Simulation summary

1. AgAuF6 (space group R-3, #148): r2SCAN+SOC volume 17 Å³/atom
2. InGa3P4 (space group Pm): GFN1-xTB (tight binding) volume 23 Å³/atom
3. Pd4Nb (space group I4/m, #87), -1.5% (001) biaxial strain: r2SCAN meta-GGA volume 15 Å³/atom
4. Mg6S5Te (space group Cm, #8): GGA-PBEsol volume 24 Å³/atom
5. NbMo3 (space group P4/mmm): GGA-PBEsol volume 16 Å³/atom
6. Mg2La2Ag2Si3Ge (space group C2): GGA-PBEsol volume 20 Å³/atom
7. Al4Au5PtCa2 (space group Cmmm, #65): HSE06 hybrid DFT volume 19 Å³/atom
8. AuIn2 (space group Fm-3m), +0.5% biaxial strain in the (110) plane: HSE06 hybrid DFT volume 24 Å³/atom; vs experiment: unstrained AuIn2 (Fm-3m): volume 22.91 Å³/atom (diffraction)
9. BeCd3STe3 (space group R3m): PBEsol+U volume 29 Å³/atom
10. Au2InAsS4 (space group P1, #1), P = 2 GPa: GGA-PBEsol volume 21 Å³/atom
11. Ni2AuPtSi2 (space group P3m1, #156): AM05 volume 14 Å³/atom
12. alpha-B (space group R-3m), -1.2% biaxial strain in the (0001) plane: DFT-LDA volume 7 Å³/atom; vs experiment: unstrained B (R-3m): volume 7.32 Å³/atom (diffraction)
13. Ga2SeS (space group P1, #1): PET-OMat-S+D3(BJ) (machine-learned potential) volume 23 Å³/atom
14. CuAl2-type NiTa2, -2% (100) biaxial strain: SevenNet-l3i5 (machine-learned potential) volume 16 Å³/atom; vs experiment: unstrained NiTa2 (I4/mcm): volume 15.69 Å³/atom (diffraction)
15. BeCdSSe (space group P3m1, #156): HSE06 hybrid DFT volume 21 Å³/atom
16. Sn3RhCa (space group I4mm, #107): BEEF-vdW volume 26 Å³/atom
17. Ga2AlB2Sb5 (space group Cm): GGA-PBEsol volume 24 Å³/atom
18. ScNaO2 (space group R-3m, #166), P = 12 GPa: HISS volume 15 Å³/atom
19. Cd3MgS4 (space group I-42m, #121): AM05 volume 25 Å³/atom
20. Al2Ga3P4N (space group R3m, #160): GGA-PBEsol volume 18 Å³/atom
21. PtZr2H2 (space group I4/mmm, #139): DFT-LDA volume 12 Å³/atom
22. Zn2NiSi (space group P63/mmc): DFT-LDA volume 13 Å³/atom
23. Ga3Rh (space group Pm-3m, #221): PET-OMat-S (machine-learned potential) volume 15 Å³/atom; vs experiment: Ga3Rh (Cmc21): volume 15.56 Å³/atom (diffraction)
24. TiCs2Se3 (space group Cmcm, #63): GGA-PBEsol volume 34 Å³/atom
25. SnGeSe3 (space group R-3, #148): rVV10 volume 27 Å³/atom
26. Ag3Sn (space group P63/mmc): AM05 volume 18 Å³/atom; vs experiment: Ag3Sn (Pmmn): volume 18.49 Å³/atom (diffraction)
27. CuPt-ordered AlGaAs2, P = 0.5 GPa: r2SCAN meta-GGA volume 23 Å³/atom
28. Ga2Cu2ScY (space group P-3m1, #164): HSEsol volume 18 Å³/atom
29. CaAg2In (space group Fm-3m): rSCAN volume 21 Å³/atom
30. kesterite ZnAg2SiS4, -0.8% uniaxial strain parallel to [110]: r2SCAN meta-GGA volume 21 Å³/atom
31. YVOSe2 (space group C2/m): r2SCAN meta-GGA volume 18 Å³/atom
32. Pb6SSe5 (space group C2/m): HSE06 hybrid DFT volume 29 Å³/atom